DFT results

CsAlS2 (C2/c), -2.25% uniaxial strain along [010] by DFT (LDA) => hole conductivity effective mass (directional harmonic mean) 1.747 m_e, strain energy 1.227 meV atom⁻¹, σ_uniaxial (tensile > 0) -0.546 GPa
BaSr₂Hg₄ (Immm) by DFT-r2SCAN => volume 33.0 Å³/atom
Sn₂GeTeSe₃ (P1), P1 ordering, 46% unlike pairs by PET-OMat-S (machine-learned potential) => formation energy -0.26 eV/atom
TiAg2Al (P4/mmm) by HISS => magnetization M 0.35 μ_B/atom
HgCd3Se2Te2 (P3m1) by DFT-r2SCAN => density ρ 6.149 g/cc, average nearest-neighbor distance ⟨dNN⟩ 2.723 angstrom, cell length a 4.498 angstrom, cell length c 14.66 angstrom, mean Hg-site bond distance (CN = 4) 2.813 angstrom
AmOBr (P4/nmm) by optB86b-vdW+U => largest local magnetic moment (spin contribution) 6.106 Bohr magnetons
Fe3Ge (Fm-3m) by DFT (LDA) => orbital moment m_orb of the most strongly magnetic element 0.037 Bohr magnetons
beta-WB by BEEF-vdW => volume 10.5 Å³/atom; vs lab value: WB (I41/amd): volume = 10.27 Å³/atom (diffraction)
In₂CuCrS₄ (Amm2) by HSEsol => calculated bandgap energy 0.00 eV
C₆H₅FN₂S₂ (P2₁/c) by DFT-r2SCAN (remark: doubtful: it includes the strain energy of another functional's geometry) => formation energy -0.07 eV/atom
TaS₂, two-dimensional structure by DFT (LDA) (remark: without LO-TO splitting) => highest phonon wavenumber at q = 0 (without LO–TO splitting) 379 cm-1
Ta₅W₄Mo (P4/mmm), +1.5% uniaxial strain parallel to [110] by DFT-HSE06 => calculated bandgap energy 0.00 eV
MnFeCoNi (R3m), +4.5% (0001) biaxial strain, out-of-plane dimension fixed by optPBE-vdW => N(E) within ~0.2 eV of EF 1.454 states/eV per atom, Fermi velocity averaged over the Fermi surface 2.361 10⁵ m/s, near-EF spin polarization -18.70 %, largest local magnetic moment (spin contribution) 2.431 Bohr magnetons
Ti2SiBiTe2 (P-4m2) by rVV10 => lowest zone-center optical phonon frequency (negative if imaginary) 60.42 cm-1
PbCd2Te3 (C2/c) by r2SCAN-L (remark: doubtful: it includes the strain energy of another functional's geometry) => formation energy -0.42 eV/atom
Li3AsO4 (P-43n) by DFT-HSE06 => cell length a 5.473 angstrom, density ρ 3.236 g/cc, average nearest-neighbor distance ⟨dNN⟩ 1.828 angstrom, smallest first-neighbour distance of arsenic 1.696 angstrom, distance from arsenic to the furthest atom in its first coordination sphere 1.696 angstrom; vs lab value: Li3AsO4 (orthorhombic, Pnma): density = 3.07 g/cm³